| compound | space group | system | expt. | theory | remark | cell volume per atom [Å3/atom] |
|---|---|---|---|---|---|---|
| HfWCSi | R3m | - | - | LDA | - | 13.7 |
| Fe2Si8As3P5 | P1 | P1 order with 53% unlike pairs | - | r2SCAN | - | 16.6 |
| Ag<sub>5</sub>ScAs | P4/mmm, tetragonal | +2% biaxial strain in the (001) plane | - | r2SCAN | - | 19.5 |
| AlRu<sub>5</sub>Ti<sub>4</sub> | P4/mmm, tetragonal | +2.4% uniaxial strain along [100] | - | PBEsol | - | 14.1 |
| InNi<sub>2</sub>Pd | I-4m2, tetragonal | - | - | SevenNet-l3i5 (machine-learned potential) | - | 14.5 |
| ZnHg<sub>2</sub>Mg<sub>2</sub>S<sub>5</sub> | R3m, rhombohedral | - | - | r2SCAN | - | 23.3 |
| Cu<sub>2</sub>La<sub>2</sub>Ba<sub>2</sub>Se<sub>3</sub>S<sub>3</sub> | Pm, monoclinic | +4.5% biaxial strain in the (001) plane | - | r2SCAN | - | 29.6 |
| FeNaAs<sub>2</sub>O<sub>6</sub> | R3, rhombohedral | - | - | HSE06 | not the ground state | 12.6 |
| ZrAu<sub>2</sub>K<sub>2</sub>Te<sub>4</sub> | C2, monoclinic | - | - | PBEsol | - | 31.6 |
| In<sub>2</sub>AlGa<sub>3</sub>Zn<sub>2</sub> | Immm, orthorhombic | - | - | vdW-DF | - | 22.1 |
| In<sub>2</sub>PbSe<sub>2</sub>Te<sub>2</sub> | I-4m2, tetragonal | - | - | PBEsol | - | 29.7 |
| MoTi<sub>3</sub>N<sub>4</sub> | R-3m, rhombohedral | +3% biaxial strain in the (0001) plane | - | GFN1-xTB (tight binding) | - | 10.0 |
| GeH<sub>3</sub>Cl | Cmc2<sub>1</sub>, orthorhombic | -2% biaxial strain in the (001) plane | - | r²SCAN+D3(BJ) | - | 15.5 |
| Mg<sub>3</sub>PN<sub>3</sub> | P6<sub>3</sub>/mmc, hexagonal | - | - | PBEsol+D3(BJ) | - | 12.7 |
| RhV | Pmma, orthorhombic | - | RhV (P4/mmm): volume 13.58 Å³/atom (diffraction) | PET-OMAD-S (machine-learned potential) | - | 13.2 |
| PbTa2O6 | Pmma | - | - | MACE-MPA-0 (machine-learned potential) | - | 14.5 |
| NbMnAl | P63/mmc | spins alternating (0001) planes | - | HISS | doubtful | 17.0 |
| Li2InNiF8 | Cmmm | - | - | PBEsol | - | 11.1 |
| Al<sub>3</sub>Rh<sub>5</sub> | Cmmm, orthorhombic | - | - | r2SCAN | - | 13.5 |
| Zr4WC4 | I4/m | - | - | r2SCAN | - | 13.7 |
| C<sub>16</sub>H<sub>6</sub>N<sub>4</sub>O<sub>4</sub> | P2<sub>1</sub>, monoclinic | at 6 GPa | C16H6N4O4 (P21) at ambient pressure: volume 10.83 Å³/atom (100 K, diffraction) | PET-OMAD-S+D3(BJ) (machine-learned potential) | - | 8.4 |
| Mn2Fe5Pt | Imm2 | - | - | MACE-MPA-0 (machine-learned potential) | not the ground state | 11.9 |
| Co<sub>7</sub>W | Fm-3m, cubic | -1% biaxial strain in the (001) plane | - | LDA | - | 10.4 |
| Bi<sub>2</sub>Eu<sub>3</sub> | R-3c, rhombohedral | - | - | r2SCAN | - | 43.3 |
| ordered Rb1.5K0.5ZnPb | Pm, no. 6 | biaxial ε_∥ = -1.5%, (001) plane | - | r2SCAN | - | 39.2 |
| ZrSPo | Pnma, orthorhombic | +1% uniaxial strain along [100] | - | HSE06+D3(BJ) | - | 26.3 |
| NiAs-type NbS | - | - | volume 15.42 Å³/atom (diffraction) | vdW-DF2 | - | 17.1 |
| AgGe<sub>2</sub>Te<sub>3</sub> | C2/c, monoclinic | - | - | r2SCAN | - | 25.6 |
| SbS | P-3m1 | +1% biaxial strain in the (0001) plane | - | vdW-DF3-opt2 | - | 25.5 |
| CdNiF<sub>6</sub> | R-3, rhombohedral | - | - | r2SCAN | - | 12.2 |
| Sn<sub>2</sub>Ag<sub>2</sub>Sr | P4/nmm, tetragonal | - | Sn2Ag2Sr (I4/mmm): volume 25.58 Å³/atom (diffraction) | HSEsol | - | 24.7 |
| Ga<sub>5</sub>Ir<sub>2</sub> | C2/c, monoclinic | -3% uniaxial strain along [010] | - | r2SCAN | - | 16.0 |